Calculated properties

Q: What does rVV10 give for BrMn2Sb [P3m1, No. 156]?
A: The formation energy per atom is 0.03 eV/atom.

Task: estimate the DFT (r2SCAN) result for half-Heusler niobium iron antimonide.
Answer: elastic tensor component C44 71.72 GPa, Poisson's ratio (Hill) 0.288, speed of sound (longitudinal, polycrystalline) 5.874 km/s, polycrystalline transverse sound velocity 3.205 km/s and θD from the mean sound velocity 411.3 K
Experiment gives it a Debye temperature of 375 K (polycrystal, calorimetric, C/T vs T² fit below 11 K).

Q: What does DFT (LDA) give for 211 MAX phase vanadium aluminum carbide (remark: doubtful: it includes the strain energy of another functional's geometry)?
A: The formation energy per atom is -0.57 eV/atom.
In experiments on it, the formation enthalpy is -188.3 kJ/mol (298 K, from measured equilibrium temperature).

Task: estimate the DFT-PBEsol result for In2NP [R-3m, No. 166].
Answer: a-axis length 3.526 angstrom, c 18.23 angstrom, calculated density 6.969 g/cm³ and average nearest-neighbor distance 2.481 angstrom